First-principles data

At the r²SCAN+rVV10 level, alpha-BaZn₂As₂ (No. 62) shows a V/N of 23 Å3/atom. Experiment gives it a volume of 23.19 Å³/atom (diffraction).

According to DFT (r2SCAN), LaAl₃C₃ (No. 160) has a V/N of 14 Å3/atom.